First-principles data

Task: estimate the PBEsol result for a neutral Co-on-Si antisite (next to 3 Co and 1 Ni) in VCoNiSi3 (space group R3m) (24-atom cell).
Answer: total magnetization of the cell 1 μ_B and maximum site-projected spin moment 0.913 μ_B

Task: estimate the PBEsol result for InSc3O6 (space group R3).
Answer: lattice parameter along the a axis 5.364 angstrom and lattice parameter c 14.31 angstrom

Task: estimate the GFN1-xTB (tight binding) result for hexagonal diamond Si (space group No. 194).
Answer: V/N 22.0 Å³ per atom
When Si (Fd-3m) is measured, the volume is 20.02 Å³/atom (298 K, diffraction).

Task: estimate the PBE result for Te substituting for S in a sheet of TiSSe (1 in 12) (remark: doubtful: it includes the strain energy of another functional's geometry).
Answer: substitutional energy 1.16 eV

Task: estimate the r2SCAN result for the (100) facet of Al4Ni3Pt (space group No. 65) (8.7 Å thin film).
Answer: calculated energy band gap 0.00 eV

Task: estimate the PBEsol result for Zr3HfZn4O12 (space group No. 146).
Answer: calculated energy band gap 3.63 eV

Task: estimate the WC result for the (001) facet of rock-salt PbS (11.9 Å thin film) (remark: doubtful: it includes the strain energy of another functional's geometry).
Answer: surface energy 0.31 J m⁻²

Q: What does LDA give for the (11-20) facet of Al4N3P (space group No. 156) (8.2 Å thin film)?
A: The CBM depth below vacuum is 3.58 eV.

Q: What does r2SCAN give for silicon replacing gallium (SiGa) in GaIn2Te2Se (space group No. 156) (sublattice concentration 1/4)?
A: The lattice parameter along the a axis is 4.304 angstrom, the lattice parameter c is 10.26 angstrom, the average bond length at the dopant site (6 nearest neighbors) is 2.848 angstrom and the change in average atomic volume is 0.681 %.

Task: estimate the PBEsol result for palladium replacing rhodium (PdRh) in Al2RhRu3Ti2 (space group No. 123) (sublattice concentration 1/4).
Answer: substitutional energy 0.49 eV

Task: estimate the LDA result for the (11-20) surface of wurtzite AlP (space group P63mc) (9.7 Å film).
Answer: surface energy 1.06 J m⁻²

Task: estimate the HSE06 result for the (11-20) surface of InGaS3 (space group R3c) (12.9 Å film).
Answer: CBM depth below vacuum 4.55 eV

Q: What does PET-MAD-S 1.6 (machine-learned potential) give for the neutral vanadium self-interstitial in V (space group No. 229) (32-atom supercell, referenced to the pure elements)?
A: The E_f is 3.99 eV.

Task: estimate the HSE06+D4 result for a neutral vacant silicon site (VSi) in spinel Mg2SiO4 (calculated in a cell of 56 atoms).
Answer: calculated max. energy gap near EF 4.174 eV, calculated energy of the lowest unoccupied state relative to the highest occupied state 1.697 eV, total magnetization of the cell 4 μ_B and maximum site-projected spin moment 0.748 μ_B
When undoped Mg2SiO4 (forsterite, Pnma) is measured, the band gap is 8.8 eV (298 K, approximate value).

Q: What does r2SCAN give for the (001) surface of rock-salt ZrC (space group Fm-3m) (11.7 Å film)?
A: The surface energy is 1.72 J m⁻².
As measured, ZrC (Fm-3m) has a mean surface energy of 0.9 J/m².

Q: What does r2SCAN+rVV10 give for iron replacing niobium (FeNb) in NbWS3Te (space group No. 156) (sublattice concentration 1/4) (remark: doubtful)?
A: The DOS near EF (about ±0.4 eV) is 0.230 states/eV per atom.

Q: What does PBEsol give for Hg substituting for In (site 1 of 7) in In7As6Sb (space group R3m) (14.3% Hg)?
A: The calculated energy of the lowest unoccupied state relative to the highest occupied state is 0.000 eV.

Q: What does PBEsol give for the (100) surface of LuNi2B2C (space group I4/mmm) (5.1 Å film)?
A: The DOS near EF (about ±0.2 eV) is 0.521 states/eV per atom.

Q: What does PBE give for antimony replacing palladium (SbPd) in PdK2Br4 (space group No. 123) (dopant: Sb, 12.5%) (remark: doubtful)?
A: The total magnetization of the cell is 1 μ_B and the maximum site-projected spin moment is 0.489 μ_B.

Q: What does r2SCAN give for the (11-20) facet of BaSb2O6 (space group No. 162) (8.1 Å thin film)?
A: The CBM depth below vacuum is 4.44 eV.

Task: estimate the PBEsol result for the (0001) facet of GaRu3 (space group No. 194) (4.3 Å thin film).
Answer: surface energy 1.91 J m⁻²

Task: estimate the r2SCAN result for the (11-20) facet of ZnMgSe2 (space group No. 160) (16.6 Å thin film).
Answer: surface energy 0.46 J m⁻²

Task: estimate the PBE+D3(BJ) result for a 2D sheet of CuTe2Cl (space group No. 14) (number of layers: 3).
Answer: avg. NN distance rNN 2.435 angstrom, distance between the outermost atomic planes 13.50 angstrom and average interlayer spacing 5.305 angstrom

Task: estimate the PW91 result for indium replacing magnesium (InMg) in ZnMg3O4 (space group No. 221) (sublattice concentration 1/12) (remark: doubtful: it includes the strain energy of another functional's geometry).
Answer: substitutional energy 5.06 eV